DFT results

Experimentally, V5Si3 (I4/mcm) has a = 9.428, c = 4.755 Å (tetragonal). At the revPBE+D3 level, V5Si3 in I4/mcm shows a lattice parameter a of 9.211 Å and a lattice parameter c of 4.616 Å.
In experiments on Bi2S3 (Pnma), the formation enthalpy is -143.1 kJ/mol (298 K, tabulated standard enthalpy of formation). According to RPA, bismuthinite (bismuth sulfide) in Pnma (based on the r²SCAN-rVV10 crystal structure) has a formation energy of -0.4 eV atom⁻¹.
At the rVV10 level, orthorhombic copper monotelluride shows a P-wave velocity of 2.73 km/s, a transverse speed of sound of 1.46 km/s and a Debye characteristic temperature of 165 K.
According to HSE06+D3, Mg3(BO3)2 in Pnnm has an ion-clamped dielectric constant of 2.71.
In experiments on Mg(OH)2 (P-3m1), the bulk modulus is 39.6 GPa (brucite). At the optB86b-vdW, Reuss's bound, as under hydrostatic pressure level, brucite magnesium hydroxide shows a bulk modulus B of 46 GPa.
According to r2SCAN+rVV10, chalcopyrite manganese germanium diarsenide has a lattice parameter a of 5.802 Å and a lattice parameter c of 11.003 Å.
At the vdW-DF2 level, hexagonal cadmium selenide (remark: without LO-TO splitting) shows a top zone-centre optical mode of 161 cm-1.
Measurements on Cs2HgSn3S8 (P212121) find a band gap of 2.72 eV (orthorhombic). At the PBE0 level, Cs2HgSn3S8 in P212121 (based on the r²SCAN-rVV10 crystal structure) shows a computed min. direct gap of 3.29 eV.
When CaO (Fm-3m) is measured, the bulk modulus is 113 GPa (lime, 298 K). At the RPA level, rock-salt calcium oxide in Fm-3m (based on the r2SCAN crystal structure) shows a bulk modulus B of 117 GPa.
According to r2SCANh, La3LuSe6 in Pnnm has a formation energy of -2.4 eV atom⁻¹.
At the r2SCAN with independent particles and HSE06's gap, where absorption reaches 1 per μm level, La3CuO2S3 in Pnma (based on the r2SCAN crystal structure) shows a computed optical bandgap of 2.20 eV.
As measured, ScRh (Pm-3m) has a formation enthalpy of -0.979 eV/atom. According to PBE, B2 ScRh in Pm-3m has a formation energy of -1.0 eV atom⁻¹.
In experiments on Li2CO3 (C2/c), the formation enthalpy is -1200 kJ/mol, or -2.1 eV/atom (thermochemical compilation). According to PET-OMATPES (a learned potential that was trained on r2SCAN), at its own relaxed structure and not DFT's, zabuyelite (lithium carbonate) in C2/c has a formation energy of -2.0 eV atom⁻¹.
Experimentally, Pb4Ga4GeS12 (P-421c) has a band gap of 2.35 eV (tetragonal, approximate). According to revPBE, Pb4Ga4GeS12 in P-421c has a computed band gap of 2.5 eV.
As measured, KMgF3 (Pm-3m) has a volume of 12.70 Å³/atom (diffraction). At the HSE06+D3 level, cubic perovskite potassium magnesium fluoride shows a cell volume per atom of 12 Å^3/atom.
As measured, BaMgF4 (Cmc21) has a bulk modulus of 60.65 GPa (orthorhombic, 293 K, adiabatic, Hill average of measured single-crystal constants, ultrasonic pulse). According to revPBE, BaMgF4 (barium magnesium fluoride) in Cmc21 has a bulk modulus B of 52 GPa.